First-principles data

Within PBEsol, the (10-11) surface plane of CaZn2Sb2 (calcium zinc antimonide) in P-3m1 (film thickness 13.6 Å) is found to have an electron affinity of 3.69 eV.

MoWSTe3 in P21/m was studied in GLLB-SC, where its hole effective mass (harmonic mean over directions) equals 2.186 m0.

Within HSE06, the (100) intermetallic CaMg2Zn9 surface in C2/m (film thickness 4.2 Å) is found to have a WF of 3.92 eV.

The Cd_Ti defect in Cr3Si-type PtTi3 (16.7% Cd doping) was studied in TASK, where its density of states within about 0.4 eV of the Fermi energy equals 0.928 states/eV per atom.

intermetallic Co8NiAg in P3m1 was studied in EAM (force field), where its bulk elastic modulus equals 165 GPa.

In experiments on Li2O (Fm-3m), the volume is 8.19 Å³/atom (diffraction). Within PBEsol, Li2O in Pnma is found to have a volume per atom of 7.6 A^3/atom.

A (110) thin film of MgC2 (magnesium carbide) (approximately 14 Å thick) was studied in HSE06, where its theoretical minimum vertical band gap equals 3.570 eV.

Within r²SCAN, a neutral O vacancy in SrB2NbO6 in R-3 (30-atom cell) is found to have an average outward displacement of the defect's nearest neighbors of -0.412 Å and a maximum displacement of a host atom from its unrelaxed position of 0.504 Å.

The (100) surface plane of IrAgGe2 (iridium silver germanide) in Pmn21 (film thickness 3.7 Å) was studied in optB88-vdW, where its density of states within about 0.2 eV of the Fermi energy equals 0.666 states/eV per atom.

Measurements on undoped SiC (15R, R3m) find a band gap of 3.02 eV. The Ir_Si defect (site 2 of 5) in 15R-SiC (1 in every 20 substituted) was studied in DD-PBE0 (remark: doubtful: the moment doesn't fit the electron count, so bands are partly filled on this k-mesh), where its theoretical largest energy gap near the Fermi level equals 0.733 eV, its theoretical electronic gap between occupied and empty levels equals 0.000 eV, its total magnetic moment per cell equals 0.750 μ_B and its maximum local spin moment equals 0.302 μ_B.

Sc3AgAl3Ge2 (scandium silver aluminum germanide) in P-62m was studied in PBEsol, where its volume per atom equals 17.6 A^3/atom.

The v_La^{0} defect in LaRu2Sb2 (lanthanum ruthenium antimonide) in P4/nmm (simulation box of 30 atoms) was studied in HSE12s, where its density of states within about 0.4 eV of the Fermi energy equals 0.483 states/eV per atom.

A neutral Hf vacancy in ScHfAl4 in F-43m (48-atom cell, from the pure elements) was studied in PBEsol, where its E_f equals 2.60 eV.

Within r²SCAN, a boron-on-zinc substitution (site 2 of 2) in CdZn₂Te₃ in C222₁, orthorhombic (1 of 8 replaced) is found to have a substitution energy of 3.73 eV.

Within r²SCAN, the (100) surface plane of Y4Al2O (yttrium aluminum oxide) in I4/mmm (film thickness 4.5 Å) is found to have a WF of 2.70 eV.

Within BEEF-vdW, intermetallic ScZrCu4Ga2 in P-6m2 is found to have a density of states within about 0.2 eV of the Fermi energy of 0.438 states/eV per atom.

Within MACE-MPA-0 (machine-learned potential), the Pd_Ir^{0} defect in intermetallic Y3Ir2Pd in Cmmm (24-atom simulation cell, with respect to the elemental phases) is found to have an E_f of -0.26 eV.

As measured, GaP0.75As0.25 (alloy, F-43m) has a band gap of 2.12 eV (300 K, indirect, single-crystal epitaxial film, optical measurement). ordered GaP0.75As0.25 in Cc was studied in LDA, where its theoretical largest energy gap near the Fermi level equals 0.986 eV and its theoretical electronic gap between occupied and empty levels equals 0.986 eV.

Within LC-ωPBE, Gd substituting for Nb (site 2 of 2) in BiNbO4 in P-1 (1 in 4) is found to have a theoretical electronic gap between occupied and empty levels of 7.888 eV, a total magnetic moment per cell of 7 μ_B and a maximum local spin moment of 6.816 μ_B.

the (001) intermetallic Pd2Ni2Zn3 surface in R-3m (film thickness 12.0 Å) was studied in HSE06, where its density of states within about 0.2 eV of the Fermi energy equals 0.374 states/eV per atom.

Within PBEsol, a (11-20) thin film of BaNiF6 (barium nickel fluoride) (t ≈ 11 Å, outermost F atoms replaced with Cl) is found to have a density of states within about 0.2 eV of the Fermi energy of 0.322 states/eV per atom, a spin polarization around the Fermi energy of 75.56 % and a maximum local spin moment of 0.840 μ_B.

Within TM, the (110) surface plane of LiAlSe2 (lithium aluminum selenide) in I-42d (film thickness 8.3 Å) is found to have a surface energy per unit area of 0.58 J/m².

Within r²SCAN, MgSn2Sb2 in Cmc21 is found to have a volume per atom of 29.3 A^3/atom.

Within r²SCAN, the Ga_Mg^{0} defect (12-fold site) in ordered Mg0.75Zn0.25Ga in P-1 (simulation box of 32 atoms) is found to have a density of states within about 0.4 eV of the Fermi energy of 0.326 states/eV per atom.

The Os_Ir defect in MoIrO6 (molybdenum iridium oxide) in P4/mnc (1 in every 4 substituted) was studied in PBEsol (remark: doubtful), where its substitution energy equals -2.41 eV.

A (101) thin film of Sr2YCu3O6 (strontium yttrium copper oxide) (approximately 11 Å thick, indexed in the unit cell of the ordered structure) was studied in PBEsol, where its WF equals 3.58 eV.

Within PBEsol, K2AgCoH6 (potassium silver cobalt hydride) in P-3m1 is found to have an effective mass of electrons of 0.77 m0.

Within LDA, TcRb2Cl2Br4 in I4/mmm is found to have a volume per atom of 26.4 A^3/atom.

Within sX-LDA, the (100) surface of TaIrO4 in C2/m (17.8 Å film) is found to have an ionization potential of 7.97 eV.

The v_Co^{0} defect in intermetallic Co2PtNi2Al3 in Cmmm (32-atom simulation cell, with respect to the elemental phases) was studied in PBEsol, where its E_f equals 0.57 eV.

Within PBEsol, NbTa2SiC4 in P3m1 is found to have an enthalpy of formation of 0.06 eV/atom.

The Sn_Sc^{0} defect in Sc6Sn2O (scandium tin oxide) in P-3m1 (simulation box of 27 atoms) was studied in HISS, where its density of states within about 0.4 eV of the Fermi energy equals 0.689 states/eV per atom.